Computed values

When GaAl3N4 (alloy, P63mc) is measured, the band gap is 5.2 eV (film, doped, 295 K, photoluminescence). With GGA-PBEsol, we obtain for GaAl3N4 (P-43m) a calculated band gap E_g of 3.31 eV.

Measurements on unstrained CuAl0.5Ga0.5O2 (alloy, R-3m) find a band gap of 2.84 eV (optical absorption). Calculations on Cu2GaAlO4 (P-3m1) (in the unit cell of Cu2InAlO4) with PBEsol+U yield a calculated band gap E_g of 0.96 eV.

Calculations on Ag4Br3Cl (Pm-3m) (in the unit cell of Na4Br3Cl) with HSEsol yield a calculated band gap E_g of 1.90 eV.

As measured, Na2PdC2 (P-3m1) has a smallest direct gap of 2.09 eV (powder, diffuse reflectance). Calculations on Na2PdC2 (P-3m1) with HSE06@PBE yield a calculated band gap E_g of 1.63 eV.

Calculations on NaLiClI (R3m) with GGA-PBE yield a calculated band gap E_g of 3.31 eV.

With r²SCAN, we obtain for ScSb2S4I (P4/mmm) a calculated band gap E_g of 0.00 eV.

Calculations on GeTiO4 (F-43m) with GW (G0W0@PBE) yield a calculated band gap E_g of 6.98 eV.

With LDA, we obtain for RbAuSe (Cmcm) (ε_biax = +1.5% in the (001) plane) a calculated band gap E_g of 1.55 eV.

With GGA-PBE, we obtain for HfZr3S8 (P1) a calculated band gap E_g of 0.75 eV.

Calculations on Mg2Pt3Zn (R-3m) with GGA-PBE yield a calculated band gap E_g of 0.00 eV.

Calculations on BiScO3 (P3m1) with LAK yield a calculated band gap E_g of 2.07 eV.

When MoSSe (P3m1) is measured, the optical gap is 1.68 eV (film, 1 layer, photoluminescence). Calculations on MoSSe (P3m1) with GFN1-xTB (tight binding) (remark: doubtful: it relaxed to a cell whose proportions differ from the given one's by over 8%) yield a calculated band gap E_g of 0.10 eV.

Calculations on Mo3WS8 (Pmm2) (ε_biax = +1.6% in the (010) plane) with rev-vdW-DF2 yield a calculated band gap E_g of 0.69 eV.

In the lab, Li2GeTeO6 (R3) shows a band gap of 4.65 eV (powder, diffuse reflectance). With HSE06@PBE, we obtain for Li2GeTeO6 (R3) a calculated band gap E_g of 3.13 eV.

With HSE06@PBE, we obtain for HfZr3O8 (C2/c) a calculated band gap E_g of 6.15 eV.

With BLYP, we obtain for a sheet of TaNbTe4 a calculated band gap E_g of 0.00 eV.

As measured, unstrained MoN (hexagonal, ordered, P63mc) has a band gap of 0 eV (a metal, no gap). With LAK, we obtain for NiAs-type MoN (P63/mmc) (-4.5% uniaxial strain along [1-100], other dimensions held) a calculated band gap E_g of 0.00 eV.

With HSE06@PBE, we obtain for SnWO5 (I4mm) a calculated band gap E_g of 4.03 eV.

Calculations on Ga2InN2As (P3m1) (6 GPa) with GGA-PBE yield a calculated band gap E_g of 0.00 eV.

Calculations on PtAgCuAl (F-43m) with GGA-PBE yield a calculated band gap E_g of 0.00 eV.

Experimentally, unstrained GaN (wurtzite, P63mc) has a band gap of 3.4 eV (at Γ). Calculations on wurtzite GaN (ε_biax = -0.75% in the (0001) plane) with GLLB-SC yield a calculated band gap E_g of 3.28 eV.

In experiments on ZnSe0.5Te0.5 (alloy, F-43m), the band gap is 2.12 eV. Calculations on Zn2SeTe (R3m) with GGA-PBEsol yield a calculated band gap E_g of 0.44 eV.

Calculations on Hf4C3N (R-3m) with LDA+SOC yield a calculated band gap E_g of 0.00 eV.

When unstrained LiTaO3 (R3c) is measured, the band gap is 4.7 eV. With PBE0@PBE, we obtain for LiTaO3 (C2/c) (ε_biax = -1% in the (100) plane) a calculated band gap E_g of 6.74 eV.

With HSE06@PBE, we obtain for RuIn3 (P42/mnm) a calculated band gap E_g of 0.63 eV.

Measurements on unstrained WSe2 (P63/mmc) find a band gap of 1.2 eV (indirect). Calculations on 2H-WSe2 (P63/mmc) (-3.6% [0001] uniaxial strain, lateral dimensions fixed) with B3LYP yield a calculated band gap E_g of 1.63 eV.

With GGA-PBEsol, we obtain for InAg7O4 (C2/m) (+2.25% biaxial strain in the (001) plane) a calculated band gap E_g of 0.00 eV.

With GGA-PBE, we obtain for SiTeO4 (Cmmm) (at 10 GPa) (remark: doubtful: the gap is so narrow that the bands may be crossed or inverted) a calculated band gap E_g of 0.08 eV.

Calculations on elpasolite Cs2NaYF6 (Fm-3m) with HSE yield a calculated band gap E_g of 9.36 eV.

When unstrained SnSe (orthorhombic (GeS-type, Pnma)) is measured, the band gap is 0.99 eV (single crystal, 20 K, x-polarised optical absorption). Calculations on rock salt SnSe (Fm-3m) (ε_biax = +2.4% in the (110) plane) with LDA yield a calculated band gap E_g of 0.00 eV.

Experimentally, LaNbO4 (C2/c) has an optical gap of 4.35 eV (from a fit that allows for excitons, at an unstated temperature, by diffuse reflectance, on a powder). With HSE03, we obtain for LaNbO4 (P-4m2) a calculated band gap E_g of 2.57 eV.

Calculations on W2SeTe3 (P-3m1) with PBE0@PBE yield a calculated band gap E_g of 1.60 eV.